Calculated properties

DFT (LDA) gives Si3CGe2 (Cm) ((010)-plane biaxial strain: +2%) a mean density of states in a window of roughly ±0.4 eV centred on EF of 0.172 states/eV per atom.
MACE-MPA-0 (machine-learned potential) gives Co2CrGa (Fm-3m) a volume per atom of 11.7 Å³ per atom. In experiments on it, the volume is 12.23 Å³/atom (diffraction).
MACE-MPA-0 (machine-learned potential) gives ordered Ta1.5Nb1.5Ga (Pmm2) a bulk elastic modulus of 125 GPa.
PET-MAD-S 1.6 (machine-learned potential) gives ordered Hg0.5Zn0.5S (P3m1) a volume per atom of 22.7 Å³ per atom.
PET-MAD-S 1.6 (machine-learned potential) predicts that wurtzite AlP has an elastic stiffness coefficient c44 of 39.79 GPa.
DFT (PBEsol) gives ScInAlN3 (I4mm) (remark: without LO-TO splitting) a highest Γ-point phonon frequency of 705 1/cm.
MACE-MPA-0 (machine-learned potential) gives LaIn6 (P4/nbm) a volume per atom of 27.9 Å³ per atom.
GFN1-xTB (tight binding) predicts that ordered Si0.5Ge0.5 (P6_3/mmc) (uniaxial strain ε = -1.2% along [11-20]) has a strain-induced change in total energy of 1.135 meV per atom and an axial stress under uniaxial loading (tensile positive) of -1.325 GPa.
vdW-DF2 predicts that SiO2 (Pna2_1) ((001)-plane biaxial strain: -3%) has an effective mass of electrons of 0.54 m0. In experiments on SiO2 (amorphous), the electron mass is 0.5 m_e (film, tunnelling effective mass, thermally grown thin oxide, Fowler-Nordheim tunnelling).
DFT (PBE) gives Ta2GeTe (Imm2) ((010)-plane biaxial strain: +1.5%) a computed band gap Eg of 0.00 eV.
rigid-ion Morse (force field) predicts that BaSrZr2O6 (Amm2) ((001)-plane biaxial strain: +4.5%) (remark: doubtful) has a strain-induced change in total energy of 55.00 meV per atom and a mean in-plane normal stress in the tension-positive convention of 12.47 GPa.
DFT (r2SCAN) predicts that Zr2N (P4_2/mnm) (uniaxial strain ε = +3.6% along [001]) has an a-axis length of 5.372 Å, a c lattice constant of 3.423 Å, a volumetric mass density of 6.606 g/cm3, an average nearest-neighbor distance of 2.246 Å, a d_min(N–first shell) of 2.246 Å and a maximum first-shell N–neighbour separation r_max of 2.311 Å.
DFT (PBEsol) gives ordered Sc0.6In0.4N (I4/mmm) ((001)-plane biaxial strain: +3%) a computed smallest direct gap of 0.568 eV.
DFT (PBE) predicts that Rb2PdTe2 (Immm) (+3% biaxial strain parallel to (001), zero out-of-plane strain) has a strain-induced change in total energy of 11.30 meV per atom and a mean in-plane normal stress in the tension-positive convention of 1.523 GPa.
DFT (PBEsol) gives SiGe9 (Imm2) a maximum first-shell Si–neighbour separation r_max of 2.424 Å.
DFT (PBEsol) predicts that HfZrTi2O8 (Pmm2) (P = 2.5 GPa) has an a-axis length of 3.447 Å, a length of lattice vector b of 3.483 Å, a c lattice constant of 10.20 Å, a volumetric mass density of 6.692 g/cm3, an average nearest-neighbor distance of 1.978 Å and a d_min(Hf–first shell) of 2.009 Å.
WC gives Pt2CoNi2Al5 (C2/m) (uniaxial strain ε = -0.8% along [010]) a mean density of states in a window of roughly ±0.2 eV centred on EF of 0.424 states/eV per atom.
DFT (PBE) gives TaW2N3 (P-3m1) (P = 9 GPa) a mean density of states in a window of roughly ±0.2 eV centred on EF of 0.486 states/eV per atom.
vdW-DF-cx predicts that MgPbO2 (P4mm) has a volume per atom of 16.5 Å³ per atom.
SevenNet-l3i5 (machine-learned potential) predicts that Sc2InBN4 (Cmmm) has a lowest zone-center optical phonon frequency (negative if imaginary) of -693.2 1/cm.
DFT (r2SCAN) predicts that ordered Hf0.5Zr0.5O2 (R-3m) (P = 4.5 GPa) has a directional harmonic mean hole mass ⟨1/mh*⟩⁻¹ of 0.707 m0.
DFT (r2SCAN) predicts that CdPbAs2 (Aem2) has a mean density of states in a window of roughly ±0.4 eV centred on EF of 0.134 states/eV per atom.
MACE-MPA-0 (machine-learned potential) gives an isolated sheet of ordered W0.5Mo0.5S2 (uniaxial strain εyy = -2%, y in-plane and ⊥ shortest lattice vector) a strain-induced change in total energy of 5.590 meV per atom and a uniaxial stress (tension positive) of -3.046 N/m.
SevenNet-l3i5 (machine-learned potential) gives GaAlO3 (Cm) (+0.5% biaxial strain in the (001) plane) a strain-induced change in total energy of 0.555 meV per atom and a mean in-plane normal stress in the tension-positive convention of 1.724 GPa.